Task: estimate the ωB97X result for La2TeH4 (R-3m).
Answer: calculated maximum bandgap in the neighbourhood of the Fermi energy 7.077 eV and calculated highest occupied to lowest unoccupied eigenvalue gap 7.077 eV

Task: estimate the GW (G₀W₀@PBEsol) result for the point defect Sr_Ba in Ba1 La2 O5 Zn1 (I4/mcm, #140) (1 in 4).
Answer: calculated maximum bandgap in the neighbourhood of the Fermi energy 4.955 eV and calculated highest occupied to lowest unoccupied eigenvalue gap 4.955 eV
In experiments on Ba1 La2 O5 Zn1 (I4/mcm), the optical gap is 4.7 eV (roughly, from a Tauc plot for an indirect gap, at an unstated temperature, by diffuse reflectance, on a powder).

Task: estimate the DFT-r2SCAN result for Chevrel-phase Mo3Se4.
Answer: calculated maximum bandgap in the neighbourhood of the Fermi energy 1.251 eV and calculated highest occupied to lowest unoccupied eigenvalue gap 0.035 eV
As measured, Mo3Se4 (R-3) has a band gap of 0 eV (Chevrel phase, a metal, no gap).

Q: What does r2SCAN0 give for the point defect Te_S in kesterite-type Cu2ZnSnS4 (1 in 16)?
A: The calculated maximum bandgap in the neighbourhood of the Fermi energy is 2.076 eV and the calculated highest occupied to lowest unoccupied eigenvalue gap is 2.076 eV.

Task: estimate the HSE06+D3(BJ) result for Rh substituting for Pt in PtSSe (R-3m) (1 in 8).
Answer: calculated maximum bandgap in the neighbourhood of the Fermi energy 0.354 eV and calculated highest occupied to lowest unoccupied eigenvalue gap 0.000 eV

Q: What does DFT-HSE06 give for Er1 K1 S2 (R-3m, #166) (remark: doubtful: the k-points may have missed a band edge, or a crossing of bands)?
A: The calculated maximum bandgap in the neighbourhood of the Fermi energy is 4.016 eV and the calculated highest occupied to lowest unoccupied eigenvalue gap is 4.016 eV.

Task: estimate the DFT-HSE06 result for the point defect H_O (site 1 of 3) in η-UO3 (1 in 24) (remark: doubtful).
Answer: calculated maximum bandgap in the neighbourhood of the Fermi energy 1.887 eV
In the lab, undoped UO3 (phase not stated) shows a band gap of 2.3 eV.

Task: estimate the DFT (LDA) result for the point defect Va_Se (q = 0) (site 2 of 3) in ordered CdS0.4Se0.6 (Cm, #8) (30-atom cell).
Answer: calculated maximum bandgap in the neighbourhood of the Fermi energy 0.853 eV and calculated highest occupied to lowest unoccupied eigenvalue gap 0.853 eV

Q: What does DFT-r2SCAN give for the point defect S_Br (site 1 of 2) in Ag1 Br6 Na2 Sb1 (R3, #146) (1 in 24)?
A: The calculated maximum bandgap in the neighbourhood of the Fermi energy is 1.932 eV and the calculated highest occupied to lowest unoccupied eigenvalue gap is 0.000 eV.

Q: What does DD-r2SCANH give for Fr3IrF6 (Fm-3m)?
A: The calculated maximum bandgap in the neighbourhood of the Fermi energy is 6.631 eV and the calculated highest occupied to lowest unoccupied eigenvalue gap is 6.631 eV.

Task: estimate the DFT-r2SCAN result for the point defect Va_Sn (q = 0) in Cu2 O4 Sn1 Zn1 (C2/m, #12) (32-atom cell) (remark: doubtful).
Answer: calculated maximum bandgap in the neighbourhood of the Fermi energy 1.155 eV

Q: What does DFT-HSE06 give for O substituting for N (site 2 of 3) in Zn3MoN4 (Pmn21) (1 in 16)?
A: The calculated maximum bandgap in the neighbourhood of the Fermi energy is 2.190 eV, the calculated highest occupied to lowest unoccupied eigenvalue gap is 1.023 eV, the net μ_spin per cell is 1 μ_B and the largest atomic spin magnetic moment is 0.743 μ_B.

Q: What does DFT-HSE06 give for the point defect Sr_Ba (8-fold site) in Ba2 Ca1 O6 Pd3 (Fmmm, #69) (12.5% Sr)?
A: The calculated maximum bandgap in the neighbourhood of the Fermi energy is 3.086 eV and the calculated highest occupied to lowest unoccupied eigenvalue gap is 3.086 eV.

Q: What does DFT-HSE06 give for the point defect Va_H (q = 0) (1-fold site) in Ba1 Fe1 H8 Mg2 (P-3m1, #164) (36-atom cell)?
A: The calculated maximum bandgap in the neighbourhood of the Fermi energy is 2.194 eV, the calculated highest occupied to lowest unoccupied eigenvalue gap is 2.194 eV, the net μ_spin per cell is 1 μ_B and the largest atomic spin magnetic moment is 0.496 μ_B.

Q: What does DFT-r2SCAN give for Cs3 Mo2 Na1 O8 (P-3m1, #164)?
A: The calculated maximum bandgap in the neighbourhood of the Fermi energy is 4.950 eV and the calculated highest occupied to lowest unoccupied eigenvalue gap is 4.950 eV.

Q: What does DFT-HSE06 give for the point defect Ru_Ge in chalcopyrite CdGeAs2 (I-42d, #122) (1 in 8)?
A: The calculated maximum bandgap in the neighbourhood of the Fermi energy is 0.859 eV and the calculated highest occupied to lowest unoccupied eigenvalue gap is 0.859 eV.
As measured, undoped CdGeAs2 (I-42d) has a band gap of 0.53 eV.

Q: What does AM05 give for Br4 K1 Pd1 Rb1 (Pmmm, #47)?
A: The calculated maximum bandgap in the neighbourhood of the Fermi energy is 1.223 eV and the calculated highest occupied to lowest unoccupied eigenvalue gap is 1.223 eV.

Task: estimate the r2SCAN0 result for As2 In7 P5 (I-4m2, #119).
Answer: calculated maximum bandgap in the neighbourhood of the Fermi energy 1.989 eV and calculated highest occupied to lowest unoccupied eigenvalue gap 1.989 eV

Task: estimate the DD-r2SCANH result for the point defect Te_S (site 2 of 2) in S1 Se1 Zr1 (Pmn21, #31) (25% Te).
Answer: calculated maximum bandgap in the neighbourhood of the Fermi energy 0.505 eV and calculated highest occupied to lowest unoccupied eigenvalue gap 0.505 eV
Experimentally, undoped S1 Se1 Zr1 (alloy, P-3m1) has a band gap of 1.32 eV (optical absorption).

Q: What does DD-PBE0 give for bixbyite In2O3 (Ia-3)?
A: The calculated maximum bandgap in the neighbourhood of the Fermi energy is 3.123 eV and the calculated highest occupied to lowest unoccupied eigenvalue gap is 3.123 eV.
As measured, it has an optical gap of 3.75 eV (cubic bixbyite).

Q: What does DFT-HSE06 give for the point defect Tl_Al in Al2 Ru1 (Fddd, #70) (25% Tl)?
A: The calculated maximum bandgap in the neighbourhood of the Fermi energy is 0.338 eV and the calculated highest occupied to lowest unoccupied eigenvalue gap is 0.338 eV.
Experimentally, undoped Al2 Ru1 (Fddd) has a band gap of 0.3 eV (polycrystal, 95% dense, Arrhenius fit of resistivity above 500 K).

Q: What does DFT-HSE06 give for the point defect Al_Se (q = 0) in Al1 Cu1 Se2 (P42/m, #84) (32-atom cell) (remark: doubtful)?
A: The calculated maximum bandgap in the neighbourhood of the Fermi energy is 0.774 eV.
Experimentally, undoped Al1 Cu1 Se2 (chalcopyrite, I-42d) has a band gap of 2.67 eV.

Task: estimate the SCAN result for Ge1 Mg1 P2 (P-4m2, #115).
Answer: calculated maximum bandgap in the neighbourhood of the Fermi energy 0.522 eV and calculated highest occupied to lowest unoccupied eigenvalue gap 0.522 eV
In the lab, Ge1 Mg1 P2 (sphalerite, F-43m) shows a band gap of 2.0 eV.

Q: What does DD-RSH-CAM give for the point defect P_O (site 2 of 3) in Cs1 H3 Li2 O3 (P21/m, #11) (16.7% P) (remark: doubtful)?
A: The calculated maximum bandgap in the neighbourhood of the Fermi energy is 3.481 eV.